| Formula | Space group | System | Functional | Remark | Result | measured |
|---|---|---|---|---|---|---|
| In3GaSe3S | P3m1, #156 | mercury atom occupying an indium lattice site (Hg_In) (site 2 of 3), 1 of 12 replaced | PET-OMat-S+D3(BJ) (machine-learned potential) | - | substitutional energy 1.03 eV | - |
| LiInSe2 (lithium indium diselenide) | Pna21, #33 | (010) facet, d_slab = 4.3 Å | PBE | - | theoretical band gap 2.21 eV | bulk LiInSe2 (Pna21): band gap = 2.8 eV (295 K, optical absorption) |
| zinc-blende aluminum arsenide(110) surface | F-43m, #216 | d_slab = 14.2 Å | PET-OMat-S (machine-learned potential) | - | surface energy 0.71 J m⁻² | - |
| La2MnGa6 | - | film, in (111) orientation,, thickness ≈ 10 Å, indices referred to the ordered cell | PBEsol | - | density of states within about 0.2 eV of the Fermi energy 0.602 states/eV per atom; spin polarisation near the Fermi level 9.34 %; highest spin magnetic moment among all atomic sites 2.488 Bohr magnetons | - |
| Sn3Si2CGe4(100) surface | Imm2, #44 | d_slab = 6.0 Å | PET-OMAD-S (machine-learned potential) | - | surface energy 0.88 J m⁻² | - |
| AuCu2Al(110) surface | Pmmm, #47 | d_slab = 6.6 Å | PBEsol | - | surface energy 1.13 J m⁻² | - |
| TiSi2O6 | C2, #5 | phosphorus atom occupying an oxygen lattice site (P_O) (site 3 of 3), 1 of 24 replaced | PBE | - | total spin moment per cell 1 Bohr magnetons; highest spin magnetic moment among all atomic sites 0.334 Bohr magnetons | - |
| ordered In0.5Ga0.5Se | R3m, #160 | atomically thin sheet, 3 ML | r2SCAN+D4 | doubtful | ionization potential 5.94 eV | - |
| ordered ZnSe0.5S0.5(100) surface | Pmn21, #31 | d_slab = 3.9 Å | PBE | doubtful: it includes the strain energy of another functional's geometry | surface energy 0.32 J m⁻² | - |
| Ti2CrN3(110) surface | I4/mmm, #139 | d_slab = 8.4 Å | PBE | - | average nearest-neighbor distance ⟨dNN⟩ 2.013 angstrom; geometric slab thickness excluding atomic radii 6.623 angstrom; smallest interatomic separation 1.956 angstrom | - |
| Bi2Cl5F | I4/mmm, #139 | - | HSE06@PBE | - | theoretical band gap 1.92 eV | - |
| TiTaNbC3 | I4mm, #107 | neutral titanium-on-tantalum antisite (Ti_Ta), supercell of 30 atoms | PBEsol | - | mean outward NN displacement Δr around the defect -0.014 angstrom; maximum host-atom displacement 0.020 angstrom | - |
| beta-Ge3N4 | P63/m | (0001) surface, 7.8 Å film | PBEsol | - | ionization potential 5.99 eV | - |
| AuCuSb2 | P-3m1 | (10-10) surface, 7.4 Å film | PBEsol | - | work function Φ 4.35 eV | - |
| Sb3Al3P2As4 | Cm | - | PBE | - | heat of formation -0.16 eV atom⁻¹ | - |
| In4Te2SeS | - | atomically thin sheet | PBEsol | - | theoretical band gap 1.16 eV | - |
| Ta3GeSi5(001) surface | C2, #5 | d_slab = 6.6 Å | PBEsol | - | density of states within about 0.2 eV of the Fermi energy 0.746 states/eV per atom | - |
| GeSi2O6 | C2, #5 | bismuth atom occupying a germanium lattice site (Bi_Ge), 1 of 4 replaced | PBEsol+D3(BJ) | - | total spin moment per cell 1 Bohr magnetons; highest spin magnetic moment among all atomic sites 0.140 Bohr magnetons | - |
| Pb3Bi2Sb4Te12 | - | atomically thin sheet | r2SCAN | - | theoretical band gap 1.09 eV | - |
| novgorodovaite (CaCH2O3Cl) | - | neutral lithium in an interstitial position (Li_i), supercell of 32 atoms | LDA | - | theoretical widest band gap in the vicinity of the Fermi level 3.146 eV; theoretical HOMO-LUMO energy gap ΔEHL 0.105 eV | - |
| GaS | R3m | sheet, 1 layer | PBE+D3(BJ) | - | average nearest-neighbor distance ⟨dNN⟩ 2.343 angstrom; vertical distance between the top and bottom atoms 4.641 angstrom; cell length a 3.587 angstrom | - |
| BiSbSeTe2(010) surface | Cm, #8 | d_slab = 4.2 Å | PBE | - | average nearest-neighbor distance ⟨dNN⟩ 2.739 angstrom; geometric slab thickness excluding atomic radii 5.431 angstrom; smallest interatomic separation 2.576 angstrom | - |
| CaCl2-type titanium dioxide | Pnnm, #58 | hydrogen atom occupying an oxygen lattice site (H_O), 3.12% H doping, -1.5% biaxial strain in the (100) plane | PBE | doubtful: the moment doesn't fit the electron count, so bands are partly filled on this k-mesh | total spin moment per cell 0.610 Bohr magnetons; highest spin magnetic moment among all atomic sites 0.106 Bohr magnetons | - |
| hexagonal chromium disilicide(0001) surface | - | d_slab = 4.2 Å | PBE | doubtful | surface energy 1.92 J m⁻² | - |